First-principles data

Mg2CdZn2Se5 [Imm2] was studied in MACE-MPA-0 (machine-learned potential), where its bulk modulus K equals 48 GPa.

orthorhombic Al$_4$PAs$_3$ [Amm2, no. 38] was studied in r²SCAN+rVV10, where its bulk modulus K equals 81 GPa.

Within PBE, zinc blende ZnS [F-43m, no. 216] is found to have a bulk modulus K of 70 GPa. When it is measured, the bulk modulus is 77.1 GPa (sphalerite, 298 K, adiabatic).

Within PBE, C40 CrSi$_2$ [P6$_2$22, no. 180] is found to have a bulk modulus K of 195 GPa. Experimentally, it has a bulk modulus of 172 GPa (single crystal).

Within PET-OMat-S (machine-learned potential), In3Al5P8 [Cm] is found to have a bulk modulus K of 73 GPa.

Within SevenNet-0 (machine-learned potential), anatase HfO$_2$ is found to have a bulk modulus K of 174 GPa. In the lab, HfO2 (PbCl2 type, Pnma) shows a bulk modulus of 340 GPa.

rhombohedral Sc$_2$InGaO$_6$ [R3, no. 146] was studied in MACE-MPA-0 (machine-learned potential), where its bulk modulus K equals 162 GPa.

cubic SrMnO$_3$ [Pm-3m, no. 221] was studied in PBEsol, where its bulk modulus K equals 190 GPa. In experiments on SrMnO3 (6-layer polytype, P63/mmc), the bulk modulus is 143.7 GPa (powder, synchrotron XRD in diamond anvil cell).

Within PW91, L12 Ni$_3$Fe [Pm-3m, no. 221] is found to have a bulk modulus K of 196 GPa.

Within SevenNet-0 (machine-learned potential), monoclinic PdCoSi [Pm, no. 6] is found to have a bulk modulus K of 188 GPa.

monoclinic BaSrAl$_2$As$_2$ [Pm, no. 6] was studied in MACE-MPA-0 (machine-learned potential), where its bulk modulus K equals 43 GPa.

Within MACE-MPA-0+D3(BJ) (machine-learned potential), Sn2PbSiO8 [C2] is found to have a bulk modulus K of 101 GPa.

rock-salt TiN [Fm-3m] was studied in MACE-MPA-0 (machine-learned potential), where its bulk modulus K equals 242 GPa. As measured, TiN (Fm-3m) has a bulk modulus of 292 GPa.

tetragonal BaTiO$_3$ (lattice parameters set to PbTiO$_3$ values) was studied in PBEsol, where its bulk modulus K equals 128 GPa. As measured, unstrained BaTiO3 (P4mm) has a bulk modulus of 162 GPa.

Within LDA, bcc W is found to have a bulk modulus K of 337 GPa. Experiment gives W (Im-3m) a bulk modulus of 308 GPa (bcc).

Within LDA, β-GaSe [P6$_3$/mmc, no. 194] is found to have a bulk modulus K of 39 GPa. As measured, GaSe (P-6m2) has a bulk modulus of 35.5 GPa (synchrotron X-ray diffraction in a diamond anvil cell).

SnPbSSe [R3m] was studied in LDA, where its bulk modulus K equals 61 GPa.

Within PET-OMat-S (machine-learned potential), trigonal PdInSn [P3m1, no. 156] is found to have a bulk modulus K of 64 GPa.

trigonal NbSiC$_2$ [P3m1, no. 156] was studied in PBEsol, where its bulk modulus K equals 205 GPa.

AgCu2Al [R3m] was studied in PET-OMAD-S (machine-learned potential), where its bulk modulus K equals 128 GPa.

Cd5MgS3Se3 [P3m1] was studied in MACE-MPA-0 (machine-learned potential), where its bulk modulus K equals 45 GPa.

hexagonal LaAs [P6$_3$/mmc, no. 194] (initialized in the wurtzite phase) was studied in MACE-MPA-0 (machine-learned potential), where its bulk modulus K equals 57 GPa. Experiment gives LaAs (Fm-3m) a bulk modulus of 92 GPa.

Within PBEsol, cubic Ca$_3$AsN is found to have a bulk modulus K of 65 GPa.

cubic NbPtSi [F-43m, no. 216] was studied in PBE, where its bulk modulus K equals 177 GPa.

Within EAM (force field), cubic CoPd$_3$ [Pm-3m, no. 221] is found to have a bulk modulus K of 204 GPa.

Within revPBE, cubic IrO$_2$ [Pa-3, no. 205] is found to have a bulk modulus K of 291 GPa.

Within PBEsol, rutile (TiO$_2$) is found to have a bulk modulus K of 228 GPa. Experiment gives it a bulk modulus of 216 GPa (rutile).

tetragonal PbSi$_2$N$_4$ [I-42d, no. 122] was studied in SevenNet-0 (machine-learned potential), where its bulk modulus K equals 151 GPa.

Within PET-OMat-S (machine-learned potential), FeSi [P213] (on the lattice of RuSi) is found to have a bulk modulus K of 55 GPa. As measured, unstrained FeSi (B20, P213) has a bulk modulus of 184.7 GPa (powder, 300 K, X-ray diffraction in diamond anvil cell).

Within PBEsol, Pb2SbF [P4/mmm] is found to have a bulk modulus K of 49 GPa.

Within MACE-MPA-0 (machine-learned potential), triclinic Li$_2$CoTiO$_4$ [P1, no. 1] (ordered P1 structure) (remark: not the ground state) is found to have a bulk modulus K of 112 GPa.

tetragonal IrCo$_4$Si$_{10}$ [I4/mmm, no. 139] was studied in MACE-MPA-0 (machine-learned potential), where its bulk modulus K equals 180 GPa.